DFT results

Bi2Se2Te, sheet
functional: DFT (PBEsol)
remark: without LO-TO splitting
ω_max(Γ): 176 cm⁻¹

BaBiCrO₆Sr (F4̄3m)
functional: LDA+U
magnetic moment: 0.1 μ_B/atom

BaCd₂P₂ (P3̄m1), +0.8% biaxial strain parallel to (0001)
functional: DFT (LDA)
electron effective mass: 0.14 m_e

C11b AlCr₂ (I4/mmm)
functional: DFT (PBEsol)
min. optical phonon freq. at Γ (imag. as negative): 219.0 cm⁻¹

NTi, +2.25% biaxial strain parallel to (001), zero out-of-plane strain
functional: DFT (PBE)
min. optical phonon freq. at Γ (imag. as negative): 437.5 cm⁻¹

NaCl-type HgTe
functional: PET-MAD-S 1.6 (machine-learned potential)
cell volume per atom: 28 Å³ per atom
experiment: HgTe (F-43m): volume = 33.50 Å³/atom (diffraction)

B₃COs₂ (Pmn2₁), P = 8 GPa
functional: DFT (PBE)
unit-cell parameter a: 2.818 Å
unit-cell parameter b: 8.225 Å
c-axis length: 4.571 Å
density: 13.32 g/cm^3
average nearest-neighbor distance: 1.862 Å

MoCo2Al (P4/mmm)
functional: EAM (force field)
remark: doubtful: it relaxed to a cell whose proportions differ from the given one's by over 8%; without LO-TO splitting
ω_max(Γ): 282 cm⁻¹

AgLiNbZr (Pmm2), +2% biaxial strain parallel to (100)
functional: DFT (PBE)
cell volume per atom: 19 Å³ per atom

MgPb₂S₂Se (Imm2), +0.5% biaxial strain parallel to (100)
functional: GLLB-SC
electron effective mass: 0.28 m_e

TaNbC (Cm)
functional: PET-OMat-S (machine-learned potential)
energy difference ΔE with respect to the Pm ordered configuration: -0.738 meV atom⁻¹

Ge₃N₈Si₂Sn (Pm)
functional: DFT (PBE)
remark: doubtful
E_form: -0.2 eV atom⁻¹

NbO₄V (Pmma), -3% strain applied along the [010] axis
functional: DFT (PBE)
calculated band gap Eg: 0.0 eV

Co4HfTaSi4 (Cmmm), on the lattice of Co4HfZrSi4
functional: DFT (PBEsol)
electronic DOS in a window of about ±0.2 eV centered on the Fermi energy: 0.559 states/eV per atom

HfSe₄Zr, two-dimensional crystal, uniaxial strain of +3% parallel to the shortest primitive vector, no Poisson relaxation
functional: hybrid DFT (HSE06)
calculated band gap Eg: 1.2 eV

SiSn (R3m)
functional: r2SCAN+rVV10
remark: doubtful
electronic DOS in a window of about ±0.2 eV centered on the Fermi energy: 0.087 states/eV per atom